Calculated properties

compound & space group & case & theory & remark & result & observed \\
\hline
BaAl2S4 & I422 & - & hybrid DFT (HSE06) & - & calculated direct gap E_g,dir 4.932 eV & BaAl2S4 (cubic, Pa-3): band gap 4.1 eV \\
Sb4CuNiC2S4 & Cm & - & PBEsol+DMFT & - & max. long-lived d moment (PM state) 0.258 μ_B; largest instantaneous d-shell moment m_inst 1.113 μ_B; quasi-particle mass in units of the bare band mass 1.249 & - \\
BaSr3Pd & Cmc2_1, #36 & - & PET-MAD-S 1.6 (machine-learned potential) & - & min. optical phonon freq. at Γ (imag. as negative) 35.85 1/cm & - \\
ordered Sn0.1875Si0.8125 & Cm, #8 & - & r²SCAN+rVV10 & - & calculated maximum bandgap in the neighbourhood of the Fermi energy 0.332 eV; calculated E_LUMO − E_HOMO 0.332 eV & - \\
SrLaNiO4(100) & I4mm, #107 & slab thickness = 5.7 Å & DFT (PBEsol) & doubtful & surface energy σ 1.3 J m-2 & - \\
Pb5SnS5Se & P3m1, #156 & Cl on the Se site, 1 out of 4 & MACE-MPA-0 (machine-learned potential) & - & substitutional energy -0.7 eV & - \\
Pb8Se3Te5 & Pmm2 & neutral Pb vacancy (site 2 of 6), 32-atom cell, from the pure elements & r²SCAN+rVV10 & - & formation energy 2.2 eV & - \\
SrSiV2O8 & P-3, #147 & - & CHGNet 0.3.0+D3(BJ) (machine-learned potential) & - & cell volume per atom 13 Å3/atom & - \\
Hf3Pt2NiAl3 & P-62m & (10-10) surface, 6.1 Å film & hybrid DFT (HSE06) & doubtful & DOS within ~0.2 eV of E_F 0.583 states/eV per atom & - \\
Cd2HgSe2Te & Imm2 & (100) surface, 11.0 Å film & mBEEF & - & EA 4.5 eV & - \\
Sr2CaMoO6 & P21/c & V substituting for Mo, 1 in 4 & r²SCAN0 & - & calculated maximum bandgap in the neighbourhood of the Fermi energy 2.522 eV; calculated E_LUMO − E_HOMO 1.857 eV; total spin magnetic moment of the cell 1 μ_B; largest local magnetic moment (spin contribution) 0.286 μ_B & undoped Sr2CaMoO6 (P21/c): optical gap 2.7 eV (at room temperature, from the onset of optical absorption) \\
PdAu2Sn2 & C2/c & (001) surface, 9.8 Å film & HISS & doubtful & DOS within ~0.2 eV of E_F 0.374 states/eV per atom & - \\
CsNaTiO3 & Cmcm, #63 & H on the O site (6-fold site), 1 out of 18 & TM & - & total spin magnetic moment of the cell 1 μ_B; largest local magnetic moment (spin contribution) 0.766 μ_B & - \\
MoReS3Te & Pm, #6 & - & rVV10 & - & B_0 47 GPa & - \\
Li2HCl(11-20) & R-3m, #166 & slab thickness = 5.0 Å & DFT (PBEsol) & - & surface energy σ 0.4 J m-2 & - \\
TlCdInBr6 & - & slab cut parallel to the (11-20) plane, about 10 Å thick, with chlorine in place of the outermost bromine & HISS+SOC & - & calculated E_g 4.3 eV & - \\